| Crystal | Symmetry | Case | Theory | Remark | Result | observed |
|---|---|---|---|---|---|---|
| KNaCu₂Se₂ | P3̄m1 | - | DFT-r2SCAN | - | cell volume per atom 21.9 Å^3/atom | - |
| RbAgTiF6 | P312 | on the lattice of KAgTiF6 | DFT-r2SCAN | - | mean distance to the closest neighbouring atom 2.026 Å; ⟨dNN⟩ (Rb site, 6-fold coordination) 2.724 Å | - |
| MgCd₂ZnTe₄ | Pmm2 | - | mTASK | - | hole effective mass (harmonic mean over directions) 0.338 m₀ | - |
| Ca₂VO₃ | C2/m | - | PBEsol+DMFT | - | largest long-lived d-shell local moment in the paramagnetic state 2.896 Bohr magnetons; max. d-shell μ_inst 2.981 Bohr magnetons | - |
| Cu₂InAlSeS₃ | P1 | - | DFT-HSE06 | - | electron effective mass m* 0.20 m₀ | - |
| In₅GaP₆ | P3m1 | - | GFN1-xTB (tight binding) | - | bulk modulus K 69 GPa | - |
| CuAu₂BiSe₄ | I4̄2m | - | DFT-PBEsol | - | c33 69.73 GPa; c44 15.47 GPa; largest normal-mode wavenumber at the simulation cell's Brillouin-zone center 203.2 cm^-1; isotropic Poisson ratio (VRH) 0.429; longitudinal sound speed in the polycrystalline material 3.159 km/s; isotropic aggregate VS 1.112 km/s | - |
| TiMnTe₄ | P3̄m1 | - | r2SCAN+rVV10 | - | lattice parameter a 3.833 Å; lattice parameter c 12.78 Å; crystal density 6.261 g/cm³; mean distance to the closest neighbouring atom 2.732 Å; minimum first-shell distance around Te 2.691 Å; longest Te bond length in the first coordination shell 2.774 Å | - |
| Rb₃CdH₅ | I4/mcm | +2.4% biaxial strain in the (001) plane, other dimensions held | DFT-PBEsol | - | static dielectric constant 10.6 | - |
| chalcopyrite CuAlSe₂ | - | - | DFT-r2SCAN | - | modulus of rigidity (Hill average) 31.48 GPa; Hill-averaged Young's modulus 82.40 GPa; c11 97.24 GPa; c12 56.82 GPa; c13 59.50 GPa; c33 100.3 GPa | - |
| CuAu-type CuInS₂ | - | - | LC-ωPBE | - | cell volume per atom 20.7 Å^3/atom | CuInS2 (I-42d): volume = 21.22 Å³/atom (diffraction) |
| MgMoN2 | P63/mmc | -1.5% biaxial strain in the (10-10) plane | SevenNet-0 (machine-learned potential) | - | cell volume per atom 9.7 Å^3/atom | unstrained MgMoN2 (P63/mmc): volume = 9.68 Å³/atom (298 K, diffraction) |
| AgCuO2 | Pmmm | - | vdW-DF-C09 | - | ΔEf -0.47 eV per atom | - |
| Ca₂ScNbO₆ | Fm3̄m | - | DD-r2SCANH | - | calculated minimum direct band gap 5.013 eV | - |
| BaSrCu2Zn2 | P-3m1 | - | DFT-HSE06 | without LO-TO splitting | highest phonon wavenumber at q = 0 (without LO–TO splitting) 132 cm^-1 | - |
| ZrTa₂W₃ | P4/mmm | - | DFT-r2SCAN | - | room-temperature resistivity 14.9 uOhm cm | - |
| Ta5Pd2 | I4/mmm | - | DFT-HSE06 | - | frequency of the lowest Γ-point optical mode (negative values denote imaginary frequencies) 64.68 cm^-1 | - |
| γ-GaSe | - | +2% uniaxial strain along [1-100], other dimensions held | DFT (LDA) | - | strain energy per atom 2.712 meV atom⁻¹; uniaxial stress (tension positive) 1.980 GPa | - |
| ordered Sr₀.₂Ca₀.₈O | C2/m | +1.6% biaxial strain in the (001) plane, other dimensions held | HISS | - | calculated minimum direct band gap 6.347 eV | - |
| Hf₃TiRh₄P₄ | P4̄3m | - | DFT-PBEsol | - | ΔEf -1.02 eV per atom | - |
| Mn₂RuSi | F4̄3m | - | RPA@PBEsol | doubtful: it includes the strain energy of another functional's geometry | ΔEf -0.38 eV per atom | - |
| Sn₃PO₄F₃ | R3 | - | DFT (LDA) | - | calculated band gap 3.73 eV | band gap = 4.31 eV (powder, 295 K, diffuse reflectance) |
| Hf₂RhAg₃ | P4mm | - | DFT-PBEsol | - | ΔEf -0.28 eV per atom | - |
| HfPdCuGe₂ | I4̄m2 | - | WC | - | density of electronic states g(E) within roughly 0.2 eV on either side of the Fermi level 0.267 states/eV per atom | - |
| Hf5Zr3O4 | Cm | - | DFT-PBEsol | - | bulk modulus K 177 GPa | - |
| rock-salt TiC | - | +1.5% uniaxial strain along [001], other dimensions held | DFT-HSE06 | - | calculated band gap 0.00 eV | - |
| VGaCo₂ | P4/mmm | - | DFT (LDA) | - | density of electronic states g(E) within roughly 0.2 eV on either side of the Fermi level 1.276 states/eV per atom; mean Fermi speed 1.873 10⁵ m/s; spin polarization around the Fermi energy 12.97 %; highest spin magnetic moment among all atomic sites 0.470 Bohr magnetons | - |
| FeAsS | P21/c | at 1.5 GPa | DFT-r2SCAN | - | modulus of rigidity (Hill average) 132.9 GPa; Hill-averaged Young's modulus 312.6 GPa; isotropic Poisson ratio (VRH) 0.176; longitudinal sound speed in the polycrystalline material 7.267 km/s; isotropic aggregate VS 4.558 km/s | - |
| MnV2O4 | Fd-3m | - | r2SCAN+rVV10 | not the ground state | total magnetic moment per atom 1.29 μ_B/atom | saturation moment per atom = 0.293 μB (spinel, 4 K) |
| LaAuS₂ | Pmma | - | r2SCAN+SOC | - | calculated minimum direct band gap 0.715 eV | - |
| Au₄Si | I4̄2m | -4.5% uniaxial strain along [110] | DFT-HSE06 | - | calculated band gap 0.00 eV | - |
| Sc2S3 | R-3 | - | DFT-HSE06 | - | calculated minimum direct band gap 2.831 eV | Sc2S3 (Fddd): band gap = 2.8 eV |